First-principles data

When Cu<sub>6</sub>AlSn (Pmm2) is calculated with DFT (PBE), the density of states within about 0.4 eV of the Fermi level is 0.292 states/eV per atom and the highest zone-centre vibration of the computed cell is 277.5 cm⁻¹.
When Li<sub>2</sub>CuMoWO<sub>8</sub> (P1) is calculated with DFT (PBE), the mean distance from Mo to its 5 nearest neighbours is 1.891 Å.
We ran DFT (PBE) on Al3In5Ga2As10 (Pm) (remark: doubtful: it includes the strain energy of another functional's geometry) and found that its energy of mixing from In4GaAs5 and Al4GaAs5 in the R3m structure is 9.400 meV/atom.
When the (11-20) facet of GaAl<sub>2</sub>P<sub>3</sub> (P3m1) (5.8-Å-thick slab) is calculated with DFT (PBE), the ionization potential is 5.58 eV.
When a two-dimensional (2D) nanosheet of NbWMoS<sub>6</sub> (Cm) (1 ML) is calculated with DFT (PBEsol), the work function is 5.90 eV.
When Ni<sub>Zn</sub> (site 1 of 2) in MgZn<sub>2</sub>O<sub>3</sub> (P3m1) (doped with 25% nickel) is calculated with PW91, the net spin moment of the cell is 2 μB and the largest spin moment on one atom is 1.539 μB.
When the (110) facet of NiCu<sub>3</sub> (Pmmm) (8.2-Å-thick slab) is calculated with DFT (PBE) (remark: doubtful), the density of states within about 0.2 eV of the Fermi level is 0.617 states/eV per atom.
We ran PBE+D3(BJ) on TaSnTe<sub>4</sub> (P2/m) and found that its energy of formation is -0.21 eV per atom.
When rhombohedral bismuth (R-3m) is calculated with PET-OMAD-S (machine-learned potential), the volume is 34.4 Å³ per atom. In experiments on it, the volume is 35.07 Å³/atom (78 K, diffraction).
When V<sub>S</sub><sup>0</sup> in CsLaS<sub>2</sub> (R-3m) (+2% biaxial strain in the (0001) plane of the ordered structure, 28-atom supercell, referenced to the pure elements) is calculated with MACE-MPA-0 (machine-learned potential), the defect formation energy is 3.99 eV.
We ran DFT (PBE) on the (110) facet of Hf<sub>6</sub>C<sub>5</sub> (C2/m) (4.7-Å-thick slab) and found that its surface energy is 2.78 J/m².
When V<sub>O</sub><sup>0</sup> (site 2 of 3) in rubidium tungstate (P-1) (pure-element reservoirs, 28-atom supercell) is calculated with DFT (r2SCAN) (remark: doubtful: it includes the strain energy of another functional's geometry), the defect formation energy is 5.20 eV.
When the (001) facet of beta-tin silicon (I4<sub>1</sub>/amd) (12.4-Å-thick slab) is calculated with RPBE, the work function is 4.54 eV. Experiment gives Si (Fd-3m) a work function of 4.8 eV (single crystal, (001) face, clean 2x1 reconstructed surface, doping below 1e18 cm-3, photoemission yield spectroscopy).
When the (001) facet of HfGa<sub>2</sub> (I4<sub>1</sub>/amd) (18.9-Å-thick slab) is calculated with DFT (PBEsol), the work function is 3.99 eV.
We ran DFT-LDA on the (001) surface of NbAl12 (Im-3) (3.8 Å film) and found that its density of states within about 0.2 eV of the Fermi level is 0.695 states/eV per atom.
When Hf<sub>4</sub>Zr<sub>6</sub>AlVN<sub>12</sub> (C2) is calculated with hybrid DFT (HSE06), the net moment is 0.10 μB per atom.
We ran DFT (PBE) on the (10-10) surface of NiAs-type CrSb (P63/mmc) (6.8 Å film) and found that its work function is 4.78 eV.
We ran DFT (r2SCAN) on the (10-10) facet of Zr<sub>2</sub>CAl MAX phase (P6<sub>3</sub>/mmc) (14.2-Å-thick slab) and found that its work function is 3.72 eV.
We ran r2SCAN+D3(BJ) on the (010) facet of ordered NbAs<sub>1.5</sub>P<sub>0.5</sub> (Cm) (10.0-Å-thick slab) and found that its surface energy is 2.04 J/m².
We ran vdW-DF2 on Co<sub>2</sub>NiCl<sub>5</sub>Br (Cm) and found that its energy of formation is -0.89 eV per atom.
When the (010) facet of tantala (Pmmn) (13.0-Å-thick slab) is calculated with DFT (PBEsol), the ionization potential is 5.64 eV.
When the (100) facet of ordered Zr<sub>0.5</sub>Ti<sub>0.5</sub>O<sub>2</sub> (I-4m2) (3.9-Å-thick slab) is calculated with DFT (PBE), the electron affinity is 3.39 eV.
We ran DFT (r2SCAN) on the (11-20) facet of PbCdSSe (R3m) (10.6-Å-thick slab) and found that its electron affinity is 3.50 eV.
We ran DFT (r2SCAN) on W<sub>Ge</sub><sup>0</sup> in W<sub>5</sub>Ge<sub>3</sub> (P6<sub>3</sub>/mcm) (32-atom supercell, Ge-rich conditions) and found that its defect formation energy is -0.37 eV.